First-principles data

compound, symmetry, system, theory, remark, result, expt.
BaSrMnWO6, "F-43m, No. 216", -, r2SCAN, -, magnetization M 0.50 μB per atom, -
PbF2, Fm-3m, -, HSE06+SOC, -, calculated minimum vertical band gap 5.505 eV, "band gap = 5.84 eV (298 K, reflectance)"
WMo3Se2Te6, "Pm, No. 6", +1% biaxial strain in the (001) plane, r2SCAN+rVV10, -, calculated minimum vertical band gap 0.953 eV, -
CoPt, "Pm-3m, No. 221", -, MACE-MPA-0 (machine-learned potential), doubtful: the cell is unstable against strain in DFT, C11 133.9 GPa; C12 254.9 GPa; C44 134.5 GPa, -
HfMoN2, P-6m2, -1% biaxial strain in the (0001) plane, PET-MAD-S 1.6 (machine-learned potential), -, cell volume per atom 10.4 Å³ per atom, -
CoNi2RhAl4, "P4/mmm, No. 123", -, PBEsol, -, electronic density of states near the Fermi level (within about 0.4 eV) 0.529 states/eV per atom; near-EF spin polarization -1.91 %; highest spin moment of any atom 0.427 μ_B; relative energy E_rel (reference: Pmmm ordering) 3.719 meV/atom, -
CoAgCu3, Imm2, -1.5% uniaxial strain along [010], PBE, -, longest Ag bond length in the first coordination shell 2.760 Å; average strain perpendicular to the loading direction 0.703 %, -
TaNbC2, "P-6, No. 174", -1.6% biaxial strain in the (0001) plane, PBEsol, -, electronic density of states near the Fermi level (within about 0.4 eV) 0.467 states/eV per atom; strain-induced change in total energy 6.551 meV/atom; ⟨σ∥⟩ (tension positive) -6.074 GPa, -